{"compound": "IrSiSe", "space_group": "P2_1/c, no. 14", "system": "cell parameters taken from IrSiTe", "method": "r2SCAN+rVV10", "calculated minimum direct energy gap [eV]": 1.166}
{"compound": "Ir2CdAl", "space_group": "P4/mmm, no. 123", "system": "cell parameters taken from Ir2ZnAl", "method": "WC", "mean density of states in a window of roughly ±0.2 eV centred on E_F [states/eV per atom]": 0.278}
{"compound": "WTiZr2S8", "space_group": "C2/m, no. 12", "method": "PBEsol", "v_t (polycrystal) [km s⁻¹]": 2.605, "elastic Debye temperature θ_D [K]": 316.6}
{"compound": "MgHg2Zn2Te5", "space_group": "Imm2", "method": "DD-RSH-CAM", "calculated minimum direct energy gap [eV]": 1.351}
{"compound": "MoAl7", "space_group": "P2/m, no. 10", "method": "BEEF-vdW", "mean density of states in a window of roughly ±0.2 eV centred on E_F [states/eV per atom]": 0.516}
{"compound": "Na3InP2", "space_group": "Ibam, no. 72", "system": "-3% equibiaxial strain in (001), other strain components zero", "method": "r²SCAN", "remark": "without LO-TO splitting", "maximum zone-center phonon frequency (no LO-TO splitting) [cm⁻¹]": 306}
{"compound": "Ag2CdSiSe3Te", "space_group": "Cm, no. 8", "system": "(100)-plane biaxial strain: -3%", "method": "PET-OMAD-S (machine-learned potential)", "remark": "without LO-TO splitting", "maximum zone-center phonon frequency (no LO-TO splitting) [cm⁻¹]": 410}
{"compound": "In2GaAl2P5", "space_group": "I-4m2", "method": "r²SCAN", "ε_s": 11.1}
{"compound": "ordered Sn0.125Ge0.875", "space_group": "I-42m, no. 121", "method": "GFN1-xTB (tight binding)", "remark": "without LO-TO splitting", "maximum zone-center phonon frequency (no LO-TO splitting) [cm⁻¹]": 235, "experimental value": "Sn0.125Ge0.875 (alloy, diamond cubic, biaxially strained, Fd-3m): highest zone-centre phonon = 291.1 cm⁻¹ (film, 300 K, Raman spectroscopy)"}
{"compound": "PdIrGe", "space_group": "P6_3mc, no. 186", "method": "PET-OMat-S (machine-learned potential)", "remark": "without LO-TO splitting", "maximum zone-center phonon frequency (no LO-TO splitting) [cm⁻¹]": 231}
{"compound": "Ba2AuO2I", "space_group": "R-3m, no. 166", "method": "HSEsol", "calculated energy band gap [eV]": 3.34}
{"compound": "BaScSiF", "space_group": "P4/nmm, no. 129", "system": "(100)-plane biaxial strain: -1.5%", "method": "HISS", "softest optical mode frequency at q = 0 (negative if unstable) [cm⁻¹]": 65.58}
{"compound": "KRbGa2F6", "space_group": "P1", "method": "vdW-DF2", "bulk modulus K [GPa]": 23}
{"compound": "CrCo3", "space_group": "Pm-3m, no. 221", "system": "cell parameters taken from CrPd3", "method": "OFR2", "calculated energy band gap [eV]": 0.00}
{"compound": "RuIr3", "space_group": "Pmmm", "method": "PBEsol", "V/N [A^3/atom]": 13.9}
{"compound": "CaRuZn2", "space_group": "P4/mmm", "method": "PBEsol", "elastic stiffness c13 [GPa]": 63.31, "elastic stiffness c33 [GPa]": 110.9, "elastic stiffness c44 [GPa]": 59.02, "unscreened plasma energy averaged over polarisation directions [eV]": 3.028, "ab-plane unscreened plasma frequency [eV]": 3.013, "c-axis unscreened plasma energy [eV]": 3.058}
{"compound": "Sr2IrH5", "space_group": "I4mm, no. 107", "method": "PBEsol", "remark": "doubtful", "ε_s": 14.0}
{"compound": "Al5As3Bi2", "space_group": "R3m, no. 160", "system": "cell parameters taken from Al5As3Sb2", "method": "PBE0", "calculated minimum direct energy gap [eV]": 1.332}
{"compound": "ordered SrZnInAl1.5Ga0.5", "space_group": "C2, no. 5", "system": "cell parameters taken from Sr2Zn2In2Cd3Ga", "method": "HSE06", "calculated energy band gap [eV]": 0.00}
{"compound": "V2Rh2ZnIn", "space_group": "P4mm, no. 99", "method": "optB88-vdW", "remark": "doubtful", "mean density of states in a window of roughly ±0.4 eV centred on E_F [states/eV per atom]": 0.861}
{"compound": "MgCN2", "space_group": "R-3m, no. 166", "system": "P = 4 GPa", "method": "PBEsol", "direction-averaged hole mass m_h (harmonic mean) [m_0]": 1.133}
{"compound": "CaPtAs2O8", "space_group": "C2/m", "system": "-1% biaxial strain in the (001) plane", "method": "r²SCAN", "strain along the (001) plane normal [%]": 0.956}
{"compound": "Lu2Si2O7", "space_group": "C2/m", "system": "+3% biaxial strain in the (100) plane", "method": "DD-RSH-CAM+SOC", "calculated minimum direct energy gap [eV]": 8.583, "experimental value": "unstrained Lu2Si2O7 (C2/m): optical gap = 7.15 eV (10 K, exciton peak in synchrotron VUV luminescence excitation)"}
{"compound": "Pb4CdSTe4", "space_group": "R3m", "method": "PBEsol", "elastic stiffness c13 [GPa]": 38.97, "elastic stiffness c33 [GPa]": 67.45, "elastic stiffness c44 [GPa]": 26.38, "Voigt-Reuss-Hill Poisson ratio ν_VRH": 0.317, "longitudinal sound velocity v_l (polycrystalline) [km s⁻¹]": 3.082, "v_t (polycrystal) [km s⁻¹]": 1.594}